First-principles data

CoIrGe2 (P21) (-0.8% uniaxial strain along [001]) was studied in r²SCAN, where its average volume per atom equals 13.8 Å^3/atom. zinc tungstate (P2/c) was studied in r²SCAN, where its average volume per atom equals 11.0 Å^3/atom. Experimentally, ZnWO4 (P2/c) has a volume of 11.03 Å³/atom (diffraction). Within SevenNet-l3i5 (machine-learned potential), magnesium antimonate (P-31m) is found to have an average volume per atom of 12.2 Å^3/atom. As measured, MgSb2O6 (P42/mnm) has a volume of 10.97 Å³/atom (diffraction). ordered Na0.5Li0.5CaCl3 (R3) was studied in GGA-PBEsol, where its average volume per atom equals 24.3 Å^3/atom. Sc2Zn (I4/mmm) was studied in r²SCAN, where its average volume per atom equals 20.9 Å^3/atom. TlCdCrBr6 (P312) was studied in GGA-PBEsol, where its average volume per atom equals 31.6 Å^3/atom. Within MACE-MPA-0 (machine-learned potential), GaHf6N (R-3) is found to have an average volume per atom of 18.8 Å^3/atom. U2Ni3Al (P63/mmc) (+0.8% uniaxial strain along [11-20]) was studied in r²SCAN (remark: doubtful), where its average volume per atom equals 15.2 Å^3/atom. CS14 (R-3m) (at 1 GPa) was studied in r2SCAN+D3(BJ), where its average volume per atom equals 23.8 Å^3/atom. When CS14 (R-3m) at ambient pressure is measured, the volume is 25.30 Å³/atom (diffraction). Within GGA-PBEsol, ordered Hf0.5Zr0.5SnS4 (C2/m) (-2.4% biaxial strain in the (001) plane) is found to have an average volume per atom of 22.1 Å^3/atom. Within rSCAN, LiNbO3 (P4mm) is found to have an average volume per atom of 12.8 Å^3/atom. Measurements on LiNbO3 (R3c) find a volume of 10.62 Å³/atom (300 K, diffraction). Within GAM, Sc2TlRbSe4 (P-6m2) is found to have an average volume per atom of 28.7 Å^3/atom. Bi2Ba2O5 (Ima2) (-1.5% biaxial strain in the (001) plane) was studied in HSE, where its average volume per atom equals 19.4 Å^3/atom. ordered Ba1.5Sr1.25Ca0.25Mg (C2/m) (+1% biaxial strain in the (010) plane) was studied in r²SCAN, where its average volume per atom equals 50.0 Å^3/atom. Within GFN1-xTB (tight binding), PtTiSe4 (P-3m1) (remark: doubtful: it relaxed to a cell whose proportions differ from the given one's by over 8%) is found to have an average volume per atom of 18.9 Å^3/atom. ZnAg2SiS2Se2 (C2) was studied in r²SCAN, where its average volume per atom equals 22.3 Å^3/atom.